Calculations on BaMn2Sb2 (#139) with DFT (r2SCAN) yield a largest atomic moment of 4.15 μB, a magnetisation of 0.00 T and a lead of parallel spins over the best other order of -307 meV per magnetic atom. Experimentally, it has an ordered moment of 3.83 μB (for Mn, at 6 K, by neutron diffraction, on a single crystal). Calculations on TcO2 (#14) with DFT (r2SCAN) yield a largest atomic moment of 1.18 μB, a magnetisation of 0.00 T and a lead of parallel spins over the best other order of -119 meV per magnetic atom. Calculations on Y2RuGe2 (C2/m) with DFT (r2SCAN) (remark: the magnetic order is undecided) yield a largest atomic moment of 0.06 μB, a magnetisation of 0.02 T, a size of the spin polarisation at Fermi level of 26 % and a lead of parallel spins over the best other order of 2 meV per magnetic atom. Calculations on NiPt2Cu (P4/mmm) with DFT (r2SCAN) yield a largest atomic moment of 0.94 μB, a magnetisation of 0.30 T, a size of the spin polarisation at Fermi level of 37 % and a lead of parallel spins over the best other order of 5 meV per magnetic atom. Calculations on Mg2Ti3B2O4 (#166) with hybrid DFT (HSE06) yield a largest atomic moment of 1.14 μB and a magnetisation of 0.00 T. With DFT (r2SCAN), we obtain for ThTc2Ge2 (#139) (remark: the magnetic order is undecided) a largest atomic moment of 0.32 μB, a magnetisation of 0.00 T, a size of the spin polarisation at Fermi level of 0.0 % and a lead of parallel spins over the best other order of -2 meV per magnetic atom. With r²SCAN+rVV10, we obtain for Hg2Ta2SeS3 (Pc) (remark: the magnetic order is undecided) a largest atomic moment of 0.09 μB, a magnetisation of 0.02 T, a size of the spin polarisation at Fermi level of 16 % and a lead of parallel spins over the best other order of 0.0 meV per magnetic atom. With r²SCAN+U, we obtain for LiNi2FeO4 (#74) (remark: the magnetic order is undecided) a largest atomic moment of 3.93 μB, a magnetisation of 0.81 T and a lead of parallel spins over the best other order of -98 meV per magnetic atom. With DFT (r2SCAN), we obtain for AcCuO3 (#221) a largest atomic moment of 0.66 μB, a magnetisation of 0.00 T, a size of the spin polarisation at Fermi level of 0.0 % and a lead of parallel spins over the best other order of -43 meV per magnetic atom. With DFT (r2SCAN), we obtain for KOsO3 (Pm-3m) a largest atomic moment of 0.98 μB and a magnetisation of 0.00 T. Calculations on Ra3Ba2Ge3 (I4cm) with DFT (r2SCAN) (remark: the magnetic order is undecided) yield a largest atomic moment of 0.03 μB, a magnetisation of 0.01 T, a size of the spin polarisation at Fermi level of 58 % and a lead of parallel spins over the best other order of 4 meV per magnetic atom. With r²SCAN+rVV10, we obtain for La7Lu (#187) a largest atomic moment of 0.27 μB, a magnetisation of 0.01 T and a size of the spin polarisation at Fermi level of 9 %. With r²SCAN+rVV10, we obtain for BaCuO3 (#221) (remark: the magnetic order is undecided) a largest atomic moment of 0.13 μB, a magnetisation of 0.07 T, a size of the spin polarisation at Fermi level of 57 % and a lead of parallel spins over the best other order of 2.8 meV per magnetic atom. Calculations on Mo2CoB2 (#127) with DFT (r2SCAN) (remark: the magnetic order is undecided) yield a largest atomic moment of 1.23 μB, a magnetisation of 0.00 T, a size of the spin polarisation at Fermi level of 0.0 % and a lead of parallel spins over the best other order of -3 meV per magnetic atom. Calculations on NbSeS (#6) with DFT (r2SCAN) yield a largest atomic moment of 0.48 μB, a magnetisation of 0.00 T and a lead of parallel spins over the best other order of -1 meV per magnetic atom. Calculations on ScTiH3 (#129) with DFT (r2SCAN) (remark: the magnetic order is undecided) yield a largest atomic moment of 0.20 μB, a magnetisation of 0.00 T, a size of the spin polarisation at Fermi level of 0.0 % and a lead of parallel spins over the best other order of -1 meV per magnetic atom. Calculations on Rh2AlSi (Fm-3m) with DFT (r2SCAN) yield a largest atomic moment of 0.33 μB, a magnetisation of 0.17 T, a size of the spin polarisation at Fermi level of 15 % and a lead of parallel spins over the best other order of 13 meV per magnetic atom. Calculations on CuCrO2 (#166) with r²SCAN+U yield a largest atomic moment of 2.44 μB, a magnetisation of 0.00 T and a lead of parallel spins over the best other order of -6 meV per magnetic atom. In experiments on it, the ordered moment is 2.8 μB (for Cr, give or take 0.2, the largest moment of an elliptical helix, at 5 K, by neutron diffraction, on a single crystal). Calculations on CrSeI (#51) with DFT (r2SCAN) yield a largest atomic moment of 2.90 μB, a magnetisation of 0.00 T, a size of the spin polarisation at Fermi level of 0.0 % and a lead of parallel spins over the best other order of -19 meV per magnetic atom. With DFT (r2SCAN), we obtain for ScCrS3 (#5) a largest atomic moment of 2.75 μB, a magnetisation of 0.00 T and a lead of parallel spins over the best other order of -10.8 meV per magnetic atom. With r²SCAN+rVV10, we obtain for BaFe2S4 (#44) a largest atomic moment of 3.10 μB, a magnetisation of 0.00 T and a lead of parallel spins over the best other order of -504 meV per magnetic atom. With DFT (r2SCAN), we obtain for Th2CoAl3 (R-3m) a largest atomic moment of 1.53 μB, a magnetisation of 0.00 T, a size of the spin polarisation at Fermi level of 0.0 % and a lead of parallel spins over the best other order of -35 meV per magnetic atom. With DFT (r2SCAN), we obtain for CaRuN (P42/mmc) (remark: the magnetic order is undecided) a largest atomic moment of 0.09 μB, a magnetisation of 0.03 T, a size of the spin polarisation at Fermi level of 0.0 % and a lead of parallel spins over the best other order of 0.0 meV per magnetic atom. Calculations on K3Nb2O6 (#139) with DFT (r2SCAN) yield a largest atomic moment of 0.05 μB, a magnetisation of 0.04 T and a size of the spin polarisation at Fermi level of 61 %. With r²SCAN+U, we obtain for NiMnIn2O6 (#146) a largest atomic moment of 2.77 μB, a magnetisation of 0.53 T and a lead of parallel spins over the best other order of 6 meV per magnetic atom. As measured, NiMnIn2O6 (P21/c) has an ordered moment of 3 μB (for Mn, 1.5 K, neutron powder diffraction). With DFT (r2SCAN), we obtain for Li3MnCuAs2 (#186) a largest atomic moment of 4.15 μB, a magnetisation of 0.00 T and a lead of parallel spins over the best other order of -129 meV per magnetic atom. With DFT (r2SCAN), we obtain for MoCoP (P4/nmm) a largest atomic moment of 0.51 μB, a magnetisation of 0.01 T and a size of the spin polarisation at Fermi level of 39 %. Calculations on GdReH4 (#63) with DFT (r2SCAN) yield a largest atomic moment of 6.88 μB, a magnetisation of 0.00 T and a lead of parallel spins over the best other order of -2 meV per magnetic atom. Calculations on Ti2Ga (#194) with DFT (r2SCAN) yield a largest atomic moment of 1.05 μB, a magnetisation of 0.18 T, a size of the spin polarisation at Fermi level of 24 % and a lead of parallel spins over the best other order of 36 meV per magnetic atom. Calculations on Ti2W (P-3m1) with DFT (r2SCAN) yield a largest atomic moment of 0.44 μB, a magnetisation of 0.00 T, a size of the spin polarisation at Fermi level of 0.0 % and a lead of parallel spins over the best other order of -10 meV per magnetic atom. Calculations on Mn3RuOs (#44) with DFT (r2SCAN) yield a largest atomic moment of 3.40 μB, a magnetisation of 0.00 T, a size of the spin polarisation at Fermi level of 0.0 % and a lead of parallel spins over the best other order of -351 meV per magnetic atom. Calculations on Ca2MnH6 (#225) with DFT (r2SCAN) yield a largest atomic moment of 0.77 μB, a magnetisation of 0.00 T and a lead of parallel spins over the best other order of -2 meV per magnetic atom.